HSE06@PBE gives the (0001) surface of Y2O3 (R-3c) (10.1 Å film) a calculated smallest direct gap of 3.946 eV. As measured, bulk Y2O3 (Ia-3) has a band gap of 5.6 eV (approximate).
DFT (PBEsol) predicts that SnSiO₄ (No. 7) has an energy of formation of -2.08 eV per atom.
DFT (PBE) gives a neutral Nb vacancy (site 2 of 2) in LaYNb2O8 (C2) (24-atom cell) a net spin moment of the cell of 5 μB and a largest spin moment on one atom of 1.108 μB.
DFT (PBEsol) predicts that rutile iridium dioxide(100) (9.0 Å thick) has a mean distance to the nearest neighbour of 1.946 Å, a distance between the film's outermost nuclei of 8.676 Å and a shortest distance between two atoms of 1.934 Å.
DFT (LDA) gives Pt₂SSe₃ (No. 8) a density of states within about 0.2 eV of the Fermi level of 0.156 states/eV per atom.
DFT (PBE) gives Mg₄SnGeSi₂N₈ (No. 1) an energy of mixing from Mg2GeSiN4 and Mg2SnSiN4 in the P21 structure of 5.112 meV/atom.
hybrid DFT (HSE06) predicts that Ga₂AlB₂P₅ (No. 160) has a calculated band gap of 1.47 eV.
DFT (LDA) predicts that the (0001) surface of La3Sc (P63/mmc) (5.7 Å film) has a surface energy of 0.89 J/m².
DFT (PBEsol) predicts that the (11-20) surface of MgSiN2 (R3m) (9.2 Å film) has a calculated smallest direct gap of 1.597 eV. Experimentally, MgSiN2 (Pna21) has a smallest direct gap of 6.35 eV (film, optical transmittance).
DFT (PBEsol) predicts that In₂Bi(11-20) (No. 194) (8.1 Å thick) has a density of states within about 0.2 eV of the Fermi level of 0.334 states/eV per atom.
vdW-DF-cx gives GaBN₂(11-20) (No. 156) (7.2 Å thick) (remark: doubtful: it includes the strain energy of another functional's geometry) a surface energy of 1.01 J/m².
DFT (PBEsol) gives In₂Ga₃AlSb₆ (No. 25) a lattice constant a of 4.420 Å, a lattice constant b of 13.29 Å and a lattice constant c of 6.268 Å.
DFT (PBEsol) predicts that mercury chromium sulfide (HgCr₂S₄) (No. 141) has a largest spin moment on one atom of 2.658 μB. In experiments on HgCr2S4 (Fd-3m), the ordered moment is 2.7 μB (for Cr, give or take 0.1, at 1.5 K, by neutron diffraction, on a powder).
DFT (LDA) predicts that the (010) surface of TiMo2 (Fmmm) (11.4 Å film) has a work function of 4.93 eV.
MEAM (force field) predicts that Mg₂Y Laves phase has a volume of 25.6 Å³ per atom. In the lab, it shows a volume of 25.65 Å³/atom (diffraction).
DFT (PBE) predicts that a (001) slab of germanium (Ge) (17.3 Å slab, dangling bonds saturated with H) has a surface energy relative to the bulk and H2 molecules of 0.632 J/m².
DFT (PBE) gives In₅GaP₆(10-10) (No. 157) (6.2 Å thick) a mean distance to the nearest neighbour of 2.496 Å, a distance between the film's outermost nuclei of 4.651 Å and a shortest distance between two atoms of 2.423 Å.
mBJ gives AlGaB₂As₄ (No. 111) a hole mass (harmonic mean over directions) of 0.245 m_e.
DFT (PBEsol) predicts that InAlN₂ (No. 122) has an energy of formation of -0.74 eV per atom.
PET-OMat-S (machine-learned potential) predicts that neutral interstitial In (Inᵢ) in InAl₂As₃ (No. 156) (pure-element reservoirs, 54-atom supercell) has a defect formation energy of 2.93 eV.
HSE06@PBE predicts that Na₂CdSnS₄(001) (No. 121) (16.4 Å thick) has a calculated smallest direct gap of 1.513 eV.
HSE06@PBE gives a Bi-for-Sn substitution (Bi(Sn)) (site 2 of 2) in NASICON-type RbSn₂P₃O₁₂ (1 in every 4 substituted) a calculated widest gap near the Fermi level of 3.159 eV, a calculated gap between filled and empty levels of 0.964 eV, a net spin moment of the cell of 1 μB and a largest spin moment on one atom of 0.165 μB.
DFT (PBEsol) predicts that a neutral O vacancy (next to 2 Hf and 2 Ti) in HfTiO4 (Pc) (24-atom cell) has a mean outward shift of the defect site's first shell of neighbours of 0.018 Å and a largest shift of a host atom of 0.470 Å.
PBE+D3(BJ) predicts that lithium tetrachlorogallate (LiGaCl₄) (No. 12) has a calculated smallest direct gap of 3.267 eV.